Calculated properties

r2SCAN meta-GGA run on delafossite RhPdO2, -0.8% axial strain in the [0001] direction finished: a-axis lattice constant = 3.050 Å, c-axis length = 17.96 Å, ρ_calc = 8.306 g/cm3, nearest-neighbor distance averaged over all atoms = 1.998 Å, smallest first-neighbour distance of palladium = 1.988 Å, longest center-to-vertex distance in the Pd coordination polyhedron = 1.988 Å [experiment: unstrained RhPdO2 (R-3m): a = 3.024, c = 18.096 Å (295 K, powder X-ray diffraction)]
r2SCAN+D3(BJ) run on BaCu2Bi4 [Cmmm, #65], +1.6% isotropic strain within the (010) plane finished: a-axis lattice constant = 4.692 Å, cell length b = 17.94 Å, c-axis length = 4.723 Å, ρ_calc = 9.191 g/cm3, nearest-neighbor distance averaged over all atoms = 2.863 Å, smallest first-neighbour distance of copper = 2.560 Å
rev-vdW-DF2 run on ordered Zr0.75Ti0.25Te2 [C2/m, #12] finished: a-axis lattice constant = 27.30 Å, cell length b = 3.889 Å, c-axis length = 6.751 Å, ρ_calc = 6.417 g/cm3, nearest-neighbor distance averaged over all atoms = 2.856 Å, lattice angle β of the conventional cell = 104.2 °
r2SCAN meta-GGA run on Nb3Co8Pt [P3m1, #156], under 3 GPa pressure finished: a-axis lattice constant = 4.731 Å, c-axis length = 7.767 Å, ρ_calc = 10.42 g/cm3, nearest-neighbor distance averaged over all atoms = 2.474 Å, smallest first-neighbour distance of platinum = 2.750 Å, longest center-to-vertex distance in the Pt coordination polyhedron = 2.874 Å
r2SCAN meta-GGA run on Hf2PtNiSi4 [Pm, #6], +0.75% isotropic strain within the (001) plane finished: a-axis lattice constant = 5.245 Å, cell length b = 3.952 Å, c-axis length = 5.705 Å, ρ_calc = 10.15 g/cm3, nearest-neighbor distance averaged over all atoms = 2.505 Å, smallest first-neighbour distance of hafnium = 2.682 Å
DFT (PBEsol) run on wurtzite CdO, -1% axial strain in the [11-20] direction finished: a-axis lattice constant = 3.638 Å, c-axis length = 5.698 Å, ρ_calc = 6.579 g/cm3, nearest-neighbor distance averaged over all atoms = 2.187 Å, smallest first-neighbour distance of oxygen = 2.187 Å, longest center-to-vertex distance in the O coordination polyhedron = 2.210 Å [experiment: unstrained CdO (monteponite, Fm-3m): density = 8.2386 g/cm³ (X-ray)]
r2SCAN+rVV10 run on ordered MgGeSe1.5Te1.5 [Cm, #8], +2% isotropic strain within the (001) plane finished: a-axis lattice constant = 17.50 Å, cell length b = 4.152 Å
HSE06+D3 run on C6H5NO2 [P-1, #2], under 1 GPa pressure finished: a-axis lattice constant = 6.200 Å, ρ_calc = 1.629 g/cm3, nearest-neighbor distance averaged over all atoms = 1.138 Å, smallest first-neighbour distance of carbon = 1.078 Å
HSE06+D3 run on CO2-III [Cmce, #64], +2.4% axial strain in the [100] direction finished: a-axis lattice constant = 5.716 Å, c-axis length = 6.544 Å, ρ_calc = 1.581 g/cm3, nearest-neighbor distance averaged over all atoms = 1.162 Å, smallest first-neighbour distance of carbon = 1.162 Å, longest center-to-vertex distance in the C coordination polyhedron = 1.162 Å [experiment: unstrained CO2 (solid, Pa-3): density = 1.563 g/cm³ (dry ice)]
r2SCAN meta-GGA run on PbSnSTe [I-4m2] finished: a-axis lattice constant = 6.234 Å, c-axis length = 12.29 Å, ρ_calc = 6.749 g/cm3, nearest-neighbor distance averaged over all atoms = 2.942 Å
DFT (PBEsol) run on UNCl [P4/nmm, #129], +3% axial strain in the [001] direction finished: a-axis lattice constant = 3.792 Å, c-axis length = 7.179 Å, ρ_calc = 9.248 g/cm3, nearest-neighbor distance averaged over all atoms = 2.502 Å, smallest first-neighbour distance of chlorine = 3.059 Å, longest center-to-vertex distance in the Cl coordination polyhedron = 3.383 Å [experiment: unstrained UNCl (P4/nmm): a = 3.979, c = 6.811 Å]
HSE06+D3 run on SiSe2 [Ibam, #72] finished: a-axis lattice constant = 5.887 Å, cell length b = 10.44 Å, c-axis length = 5.853 Å, ρ_calc = 3.437 g/cm3, nearest-neighbor distance averaged over all atoms = 2.275 Å, smallest first-neighbour distance of silicon = 2.275 Å [experiment: a = 5.76, b = 6.03, c = 9.76 Å (diffraction, on the paper's own axes), density = 3.65 g/cm³]
r2SCAN meta-GGA run on Pb3Zn3S2Se4 [Cm] finished: a-axis lattice constant = 15.74 Å, cell length b = 4.085 Å, c-axis length = 10.66 Å, ρ_calc = 5.802 g/cm3, nearest-neighbor distance averaged over all atoms = 2.505 Å, lattice angle β of the conventional cell = 90.62 °
r2SCAN meta-GGA run on Nb3WFe2 [P4/mmm, #123], non-spin-polarized finished: a-axis lattice constant = 3.135 Å, c-axis length = 9.200 Å, ρ_calc = 10.55 g/cm3, nearest-neighbor distance averaged over all atoms = 2.681 Å
r2SCAN meta-GGA run on CsReCl6 [R-3m, #166], under 1 GPa pressure finished: a-axis lattice constant = 6.674 Å, c-axis length = 18.05 Å, ρ_calc = 3.805 g/cm3, nearest-neighbor distance averaged over all atoms = 2.491 Å, smallest first-neighbour distance of chlorine = 2.314 Å, longest center-to-vertex distance in the Cl coordination polyhedron = 2.314 Å
r2SCAN meta-GGA run on CaSF6 [C2/m, #12] (remark: doubtful: two programs disagree under PBEsol) finished: a-axis lattice constant = 9.329 Å, c-axis length = 5.458 Å
r2SCAN meta-GGA run on Ca3PtPd8 [R-3m, #166] finished: a-axis lattice constant = 5.344 Å, c-axis length = 26.58 Å, ρ_calc = 8.840 g/cm3, nearest-neighbor distance averaged over all atoms = 2.768 Å
r2SCAN meta-GGA run on CoPt6Cu5 [Immm, #71] finished: a-axis lattice constant = 3.876 Å, cell length b = 7.193 Å, c-axis length = 11.62 Å, ρ_calc = 15.86 g/cm3, nearest-neighbor distance averaged over all atoms = 2.637 Å
r2SCAN meta-GGA run on ordered ScHf2.5Zr0.5N4 [I4/mmm, #139] finished: a-axis lattice constant = 6.387 Å, c-axis length = 9.031 Å, ρ_calc = 10.69 g/cm3, nearest-neighbor distance averaged over all atoms = 2.244 Å, smallest first-neighbour distance of scandium = 2.258 Å, longest center-to-vertex distance in the Sc coordination polyhedron = 2.258 Å
DFT (PBEsol) run on UPtIn [P-62m, #189] finished: a-axis lattice constant = 7.259 Å, c-axis length = 4.128 Å, ρ_calc = 14.49 g/cm3, nearest-neighbor distance averaged over all atoms = 2.836 Å, smallest first-neighbour distance of uranium = 3.000 Å, longest center-to-vertex distance in the U coordination polyhedron = 3.357 Å [experiment: a = 7.413 Å (Fe2P type)]
r2SCAN meta-GGA run on Pd3Al [Pm-3m, #221] finished: a-axis lattice constant = 3.875 Å, ρ_calc = 9.883 g/cm3, nearest-neighbor distance averaged over all atoms = 2.740 Å, smallest separation between any palladium atom and another atom = 2.740 Å
r2SCAN+rVV10 run on Ca2BaI6 [P-31m, #162], under 1 GPa pressure finished: a-axis lattice constant = 7.961 Å, c-axis length = 6.831 Å, ρ_calc = 4.335 g/cm3, nearest-neighbor distance averaged over all atoms = 3.156 Å, mean bond length between the Ba site and its 6 nearest neighbours = 3.376 Å
r2SCAN meta-GGA run on Ca2CrP3 [P-1], -1% biaxial strain in the (001) plane finished: a-axis lattice constant = 6.003 Å, cell length b = 6.146 Å, c-axis length = 7.512 Å, ρ_calc = 3.084 g/cm3, nearest-neighbor distance averaged over all atoms = 2.412 Å, smallest first-neighbour distance of chromium = 2.179 Å
r2SCAN meta-GGA run on ordered SnSe0.75Te0.25 [Cmmm, #65], -2.4% isotropic strain within the (010) plane finished: a-axis lattice constant = 8.428 Å, cell length b = 12.26 Å, c-axis length = 4.215 Å, ρ_calc = 6.402 g/cm3, nearest-neighbor distance averaged over all atoms = 2.963 Å, smallest first-neighbour distance of selenium = 2.910 Å